{"formula": "MgWO4", "sg": "P-1", "experiment": "MgWO4 (P2/c): band gap = 4.95 eV (77 K, excitation threshold of thermally stimulated luminescence)", "xc": "r2SCANh", "theoretical band gap [eV]": 4.29}
{"formula": "Ba4Pb3Ti4Nb4O24", "sg": "P-43m", "case": "(310) surface", "xc": "r²SCAN", "surface energy [J/m2]": 1.06}
{"formula": "Gd2WO6", "sg": "P212121", "xc": "r²SCAN", "remark": "the magnetic order is undecided", "net moment [μB/atom]": 0.00}
{"formula": "ordered AlSb0.75As0.25", "sg": "P-43m, #215", "xc": "r2SCAN+rVV10", "net moment [μB/atom]": 0.00}
{"formula": "Ag2As2CaSr", "sg": "P-3m1, #164", "xc": "rev-vdW-DF2", "energy of formation [eV/atom]": -0.81}
{"formula": "Cs3InSb2", "sg": "P-1, #2", "xc": "r2SCAN+rVV10", "volume [Å³/atom]": 43.8}
{"formula": "B8GaV3", "sg": "P-6m2, #187", "xc": "r²SCAN", "density [g/cm³]": 5.02, "cohesive energy [eV/atom]": 6.03, "states at Fermi level [per eV per atom]": 0.332}
{"formula": "Tb11CdAuGe8Si3O42", "sg": "P-3m1", "xc": "r²SCAN", "volume [Å³/atom]": 11.1}
{"formula": "B8Hf3Li", "sg": "P6/mmm, #191", "case": "spin-orbit: if heavy", "xc": "the Boltzmann equation for a metal (on r2SCAN's electron-phonon coupling, with PBEsol's spin-orbit correction)", "phonon-limited resistivity at 300 K [μΩ cm]": 14.82, "phonon-limited resistivity at 300 K along the best direction in r2SCAN, with any correction for spin-orbit coupling [μΩ cm]": 11.66, "ratio of the highest to the lowest resistivity by direction in r2SCAN, with any correction for spin-orbit coupling": 2.78, "mean free path of electrons at 300 K in r2SCAN, with any correction for spin-orbit coupling [nm]": 16.4, "Drude lifetime of the electrons at 300 K in r2SCAN, with any correction for spin-orbit coupling [fs]": 22.5, "resistivity at 300 K of a square wire 8 nm wide in r2SCAN, with any correction for spin-orbit coupling [μΩ cm]": 29.4}
{"formula": "Al4Ir3Os", "sg": "Im-3m, #229", "case": "spin-orbit: if heavy", "xc": "derived from the Boltzmann equation for a metal (on r2SCAN's electron-phonon coupling, with PBEsol's spin-orbit correction)", "thermal conductivity of the electrons at 300 K [W/(m K)]": 313}
{"formula": "RuOCl4", "sg": "I4", "xc": "optB86b-vdW", "net moment [μB/atom]": 0.00}
{"formula": "orthorhombic GeSe", "xc": "HSE06, on the structure from r2SCAN+D4", "electronic permittivity in HSE06": 11.77}
{"formula": "GaLa3N4", "sg": "Pmc21, #26", "xc": "r²SCAN", "bulk modulus [GPa]": 88}
{"formula": "ThTe2S", "sg": "Cmcm", "xc": "r2SCAN+rVV10", "shear modulus [GPa]": 23, "Young's modulus [GPa]": 59}
{"formula": "BaLaO6ScTi", "sg": "R3, #146", "xc": "r²SCAN", "volume [Å³/atom]": 13.1}
{"formula": "Pd2PtTa (001) surface", "sg": "I4/mmm, #139", "xc": "r²SCAN", "surface energy [J/m2]": 2.08}
{"formula": "MnP-type PdSi", "sg": "Pnma", "case": "spin-orbit: if heavy", "xc": "r2SCAN with the coupling to phonons", "Sommerfeld coefficient γ in r2SCAN, with any correction for spin-orbit coupling [mJ/(mol K²)]": 1.60}
{"formula": "Gd5O12Sc3", "sg": "P1, #1", "xc": "HSE06", "theoretical band gap [eV]": 5.90}
{"formula": "O8Pd3Sn", "sg": "P21/c, #14", "xc": "r2SCANh", "theoretical band gap [eV]": 1.06}
{"formula": "Ga4GeSe4", "sg": "I-4", "xc": "r2SCAN+rVV10", "volume [Å³/atom]": 24.1}
{"formula": "LiSrPO4", "sg": "P31c", "case": "(11-20) surface", "xc": "r²SCAN", "surface energy [J/m2]": 0.74}
{"formula": "Sb3Sc4Te", "sg": "Cmmm, #65", "xc": "r2SCAN+rVV10", "volume [Å³/atom]": 25.1}
{"formula": "Se4Zr3", "sg": "Cmmm, #65", "xc": "r²SCAN", "energy of formation [eV/atom]": -1.49}
{"formula": "CoNi2", "sg": "Pnma, #62", "xc": "r²SCAN", "energy of formation [eV/atom]": -0.01}
{"formula": "Ag2Al7", "sg": "P-31m, #162", "xc": "r²SCAN", "energy of formation [eV/atom]": 0.01}
{"formula": "AlB2CoO6", "sg": "R-3, #148", "xc": "r2SCAN+U+rVV10", "energy of formation [eV/atom]": -2.46}
{"formula": "LaSbS3", "sg": "P21/c", "xc": "r2SCANh", "theoretical band gap [eV]": 2.26}
{"formula": "GeO8Pt3", "sg": "C2/m, #12", "xc": "HSE06", "volume [Å³/atom]": 10.3}
{"formula": "zinc-blende CdO", "experiment": "CdO (Fm-3m): band gap = 0.8 eV", "xc": "HSE06", "theoretical band gap [eV]": 0.99}
{"formula": "spinel MgRh2O4", "sg": "Fd-3m", "case": "(111) surface", "xc": "r²SCAN", "surface energy [J/m2]": 1.97}
{"formula": "Y3InN4", "sg": "I4/mmm", "xc": "r2SCAN, without spin-orbit coupling, averaged at 300 K, over all directions", "mean hole mass [mₑ]": 0.65}
{"formula": "Cu14CoGa5S20", "sg": "I-4", "xc": "r²SCAN", "volume [Å³/atom]": 18.0}